Simulation summary

[LAK] Sn5S2SeTe2 in I4mm: average electron effective mass = 0.23 mₑ
[vdW-DF3-opt1] TaW6Ti in P4/mmm, No. 123: cell volume per atom = 15.9 A^3/atom
[DFT (r2SCAN)] Mg2Zr2Mn in I4/mmm, No. 139, -1% uniaxial deformation along [110]: density of states N(E) averaged over approximately E_F ± 0.2 eV = 0.680 states/eV per atom
[DFT (r2SCAN)] PtNi2Cu2Al5 in P4mm: bulk elastic modulus = 162 GPa
[hybrid DFT (HSE06)] TaW5Ti in Fmm2, No. 42: formation energy per atom = -0.02 eV per atom
[DFT (LDA)] Pb3Cu2O5 in Immm, No. 71: calculated VBM–CBM gap = 0.00 eV
[hybrid DFT (HSE06)] Cs2KBiBr6 in Fm-3m: cell parameter a = 11.99 Å, density ρ = 3.826 g/cm3, average nearest-neighbor distance ⟨d_NN⟩ = 3.155 Å
[DFT (r2SCAN)] Sr3GeO in Pnma, No. 62, P = 4 GPa: cell parameter a = 6.980 Å, lattice parameter b = 9.892 Å, cell parameter along the c axis = 6.997 Å, density ρ = 4.832 g/cm3, average nearest-neighbor distance ⟨d_NN⟩ = 2.626 Å, minimum distance from Ge to its nearest neighbors = 3.122 Å [experimental value: Sr3GeO (Pnma): a = 7.15, b = 10.1, c = 7.13 Å (X-ray diffraction, on the paper's own axes)]
[HSE12s] CaCoGe in P4/nmm, No. 129, P = 3 GPa: density of states N(E) averaged over approximately E_F ± 0.2 eV = 0.324 states/eV per atom
[B1WC] As2S2Se in R3m, No. 160: calculated VBM–CBM gap = 1.16 eV [experimental value: As2S2Se (amorphous): optical gap = 1.79 eV (298 K, glass; edge at 15% transmission, 0.178 cm thick (absorption about 8 cm-1), optical transmission)]
[DFT-PBEsol] Y6Cu4AgAu in I4/mmm, No. 139: formation energy per atom = -0.35 eV per atom
[hybrid DFT (HSE06)] CsSrBi in P4/nmm, No. 129, P = 3 GPa: average electron effective mass = 0.19 mₑ
[hybrid DFT (HSE06)] RbKCu2C4 in P-4m2, No. 115, P = 6 GPa: relative volume change = -22.79 %
[PET-OMat-S (machine-learned potential)] CrNb2AlC3 in R3m: polycrystalline shear modulus in the Voigt-Reuss-Hill approximation = 106.5 GPa, Young's modulus E in the Hill approximation = 276.2 GPa, elastic tensor component C11 = 399.0 GPa, elastic tensor component C12 = 190.0 GPa, elastic tensor component C13 = 137.9 GPa, elastic tensor component C33 = 328.0 GPa
[MACE-MPA-0 (machine-learned potential)] Ti2Nb4Ni9 in P-1, No. 2: cell volume per atom = 13.5 A^3/atom
[DFT (LDA)] alpha-lithium nitride: calculated VBM–CBM gap = 1.09 eV [experimental value: band gap = 2.2 eV (300 K)]
[DFT (r2SCAN)] Al3Sc2In2N7 in I4/mmm, No. 139, +1.5% (001) biaxial strain, out-of-plane dimension fixed: average electron effective mass = 0.37 mₑ
[DFT (r2SCAN)] Ca2SnO4 (calcium orthostannate) in Fddd, No. 70: cell volume per atom = 15.4 A^3/atom [experimental value: Ca2SnO4 (Pbam): volume = 13.02 Å³/atom (diffraction)]
[Stillinger-Weber (force field)] Cd7ZnSeTe7 in R3m, No. 160, +2% (0001) biaxial strain, out-of-plane dimension fixed: strain energy E_s = 8.553 meV per atom, ⟨σ_∥⟩ (tension positive) = 2.041 GPa
[DFT-PBEsol] rhombohedral aluminum carbide, +3.6% [1-100]/[11-20] shear strain: direction-averaged hole mass m_h (harmonic mean) = 0.691 mₑ, strain energy E_s = 4.877 meV per atom, shear component of the stress tensor = 3.777 GPa
[hybrid DFT (HSE06)] Sc2Sn in P4/nmm, No. 129: calculated VBM–CBM gap = 0.00 eV
[hybrid DFT (HSE06)] In8Pb2AsP3 in Pm, No. 6: density of states N(E) averaged over approximately E_F ± 0.4 eV = 0.265 states/eV per atom
[DFT (r2SCAN)] CoRuNi2 in Pmm2, No. 25, P4mm atomic arrangement: density of states N(E) averaged over approximately E_F ± 0.4 eV = 1.165 states/eV per atom, electron spin polarization in an energy window around E_F = -33.51 %, highest spin magnetic moment among all atomic sites = 1.796 μB
[hybrid DFT (HSE06)] Ir7Pd2 in P-31m, No. 162, with the lattice vectors of Ir7Ni2: calculated VBM–CBM gap = 0.00 eV